First-principles data

- CdS (cadmium sulfide) (P6<sub>3</sub>mc, no. 186), +1.5% (10-10) biaxial strain: PBEsol volume 25.1 Å³/atom; vs experiment: unstrained CdS (F-43m): volume 24.81 Å³/atom (diffraction)
- Sc<sub>6</sub>InN<sub>7</sub> (R-3m, no. 166), P = 6 GPa: PBEsol volume 11.1 Å³/atom